Computed values

Calculations on CaSO₄ (space group Cmcm) with r2SCAN meta-GGA yield a volume of 14 Å³ per atom. When it is measured, the volume is 12.63 Å³/atom (diffraction). With r2SCAN meta-GGA, we obtain for YAuSn (space group P63mc) (no spin) a density of 9.51 g/cm³, a cohesive energy of 4.51 eV/atom and a states at Fermi level of 0.12 per eV per atom. Calculations on ScAlB₄ (space group Immm) with r2SCAN meta-GGA yield a share of sunlight that a flat surface absorbs of 50 %, a plasmonic quality −ε1/ε2 at 555 nm of 0.00, a reflectance at 555 nm of 41 %, a transmittance of daylight through a film 10 nm thick of 34 %, a contrast of the reflectance between polarisations at 555 nm of 11 points and a ratio of the second-greatest to the greatest of the three principal plasma energies of 0.81. With DFT (PBEsol), we obtain for Li₂V₈Au₃H₇ (space group I-4m2) a volume of 10 Å³ per atom. Calculations on PtBr₂F (space group Immm) with r2SCAN meta-GGA yield a width of the clear window above the lowest plasmon of 1.32 eV, a width of the hyperbolic range of photon energy of 1.27 eV, a chroma C* of 8, a lightness L* of 72, a redness a* of 7 and a yellowness b* of 4. Calculations on Ca2LaSbO6 (space group Pc) with r2SCAN meta-GGA yield a formation energy of -2.9 eV per atom. Calculations on YbNiGeH (space group P4/nmm) with DFT (PBEsol) yield a formation energy of -0.7 eV per atom. With r2SCAN meta-GGA, we obtain for Nb₃CP (space group Cmcm) a width of the hyperbolic range of photon energy of 0.00 eV, a chroma C* of 1, a lightness L* of 78, a redness a* of 0.00, a yellowness b* of 1 and a least plasma energy over polarisations of 3.49 eV.